First-principles data

Calculations on ordered Sn<sub>0.75</sub>Si<sub>0.25</sub>O<sub>2</sub> [Cmmm] (+2% uniaxial strain along [001]) with GLLB-SC yield a hole eff. mass (directional harmonic avg.) of 1.995 m_e.
With PBEsol, we obtain for Al<sub>3</sub>V<sub>3</sub>N<sub>8</sub> [Pm] a formation energy of -0.88 eV atom⁻¹.
Calculations on half-Heusler MgCuBi with PBEsol yield a theoretical density of 7.748 g/cm^3, a mean nearest-neighbor separation of 2.744 Å, a lattice constant a of 6.337 Å and an average distance from the Bi site to its 4 nearest neighbors of 2.744 Å. Measurements on it find a = 6.26 Å.
Calculations on Mn3PtAu2Sb3 [P3m1] (on the lattice of Mn3PtNi2Sb3) with LDA yield an electronic density of states near the Fermi level (within about 0.2 eV) of 0.502 states/eV per atom, a near-E<sub>F</sub> spin polarization of -35.27 % and a highest spin moment of any atom of 4.000 μB.
Calculations on matlockite-type BaFCl [P4/nmm] with r²SCAN yield a temperature of fusion (T<sub>fus</sub>) of 1187 K. Experimentally, it has a melting point of 1281 K (PbFCl type).
With PBE+D3(BJ), we obtain for TaWS<sub>4</sub> [P-6m2] (+2% biaxial strain in the (0001) plane) a (0001) out-of-plane strain of -0.422 %.
Calculations on Zr3Sn [Fm-3m] with PBEsol yield a mean atomic volume of 21.4 Å^3/atom. In the lab, Zr3Sn (Pm-3n) shows a volume of 22.31 Å³/atom (diffraction).
With GFN1-xTB (tight binding), we obtain for Ga4Al2SbPAs4 [C2] (+1% biaxial strain in the (001) plane) a mean atomic volume of 24.0 Å^3/atom.
Calculations on a 2D sheet of NbSSe (+3% uniaxial strain in its plane, at right angles to a shortest lattice vector) with LDA yield an electronic density of states near the Fermi level (within about 0.2 eV) of 0.901 states/eV per atom, an E<sub>strained</sub> − E<sub>unstrained</sub> of 7.776 meV/atom and a uniaxial stress as force per unit width (positive for tension) of 2.702 N/m.
With SevenNet-0 (machine-learned potential), we obtain for Be4CdS5 [I-4m2] a K<sub>0</sub> of 80 GPa.
With PBE, we obtain for Ti5Mn2C3 [R-3m] a lattice constant a of 3.025 Å and a cell parameter along the c axis of 48.09 Å.
Calculations on Cd4Mg3ZnTe8 [I-4m2] (at 1.5 GPa) with PBEsol yield an average electron effective mass of 0.11 m_e.